DFT results

MnBiVO5 (P-1, triclinic) by r2SCAN -> max. atomic spin moment m_s 4.241 Bohr magnetons
NiTaO4 (I4_1md, tetragonal) by HISS -> max. atomic spin moment m_s 1.061 Bohr magnetons
Fe2Pt4Pd3 (C2/m, monoclinic), (0 0 1) surface, 15.4 Å thick layer by PBEsol (remark: doubtful: the result may have an error that comes from the set-up or the analysis) -> max. atomic spin moment m_s 3.260 Bohr magnetons
CuS2C2O6F6 (P-1), sheet, 2 layers by LDA -> max. atomic spin moment m_s 0.000 Bohr magnetons
Ga3FeN4 (P-43m, cubic) by AM05 (remark: not the ground state) -> max. atomic spin moment m_s 3.421 Bohr magnetons
Ca4Ni4OF23 (P1, triclinic) by PBEsol -> max. atomic spin moment m_s 0.738 Bohr magnetons
calcium wolframate (CaWO4) (C2/c, monoclinic), Lu_Ca defect, 1-in-4 replacement by optB88-vdW (remark: doubtful: differences from other cells or methods may come from unequal k-meshes, smearings or other settings) -> max. atomic spin moment m_s 0.550 Bohr magnetons
Mn2GeI6 (P-31m, trigonal) by DD-RSH-CAM (remark: not the ground state) -> max. atomic spin moment m_s 4.663 Bohr magnetons
KZnB3O6 (P-1, triclinic), Bi_Zn defect, 1-in-4 replacement by DD-RSH-CAM (remark: doubtful: differences from other cells or methods may come from unequal k-meshes, smearings or other settings) -> max. atomic spin moment m_s 0.465 Bohr magnetons
NaGdSe2 (R-3m, rhombohedral), (11-20) surface, 4.1 Å thick layer by HSEsol -> max. atomic spin moment m_s 7.039 Bohr magnetons
Mg5VO6 (C2/m, monoclinic) by LDA -> max. atomic spin moment m_s 3.034 Bohr magnetons
ZnMnSiO5 (P-1, triclinic) by r2SCAN (remark: not the ground state) -> max. atomic spin moment m_s 2.643 Bohr magnetons
InMnI3 (C2/m), (110) surface, 8.5 Å film by BEEF-vdW (remark: not the ground state) -> max. atomic spin moment m_s 4.290 Bohr magnetons
Ba2SrLaRuZnO8 (Amm2, orthorhombic) by PBEsol -> max. atomic spin moment m_s 1.404 Bohr magnetons, directionally averaged hole effective mass (harmonic mean) 3.292 m₀
elpasolite K2NaCrF6, (1 1 0) surface, 11.7 Å thick layer by r2SCAN -> max. atomic spin moment m_s 2.540 Bohr magnetons
caesium manganese bromide (CsMnBr3) (P6_3/mmc, hexagonal) by LDA+U+SOC (remark: not the ground state) -> max. atomic spin moment m_s 4.568 Bohr magnetons, maximum on-site orbital magnetic moment (absolute value) 0.008 Bohr magnetons [measured: ordered moment 3.3 μB (for Mn, extrapolated to 0 K, by neutron scattering)]
MnCo2InN (P2/m) by HSE06 (remark: not the ground state) -> max. atomic spin moment m_s 3.456 Bohr magnetons
Y6VO12 (R-3) by LDA (remark: doubtful: a missing or small moment may come from starting with too little spin, or none) -> max. atomic spin moment m_s 0.000 Bohr magnetons
AgCu2Cl4 (P-42m) by vdW-DF (remark: doubtful: the smearing may have much effect on the result) -> max. atomic spin moment m_s 0.002 Bohr magnetons
monazite lanthanum chromate(V) by r2SCAN -> max. atomic spin moment m_s 0.809 Bohr magnetons
GaAl5P6 (P-4m2, tetragonal), neutral Vac_P defect (site 2 of 3), 48-atom supercell by r2SCAN -> max. atomic spin moment m_s 0.076 Bohr magnetons
calcium metagermanate (CaGeO3) (C2/c, monoclinic), neutral Ca_Ge defect, 40-atom supercell by PBEsol (remark: doubtful) -> max. atomic spin moment m_s 0.568 Bohr magnetons
NaMg15C24 (Cm, monoclinic) by SCAN (remark: doubtful: the moment doesn't fit the electron count, so bands are partly filled on this k-mesh) -> max. atomic spin moment m_s 0.081 Bohr magnetons
chalcopyrite-type CuPN2, Mo_P defect, 6.25% Mo-doped by HLE17 (remark: doubtful: differences from other cells or methods may come from unequal k-meshes, smearings or other settings) -> max. atomic spin moment m_s 0.975 Bohr magnetons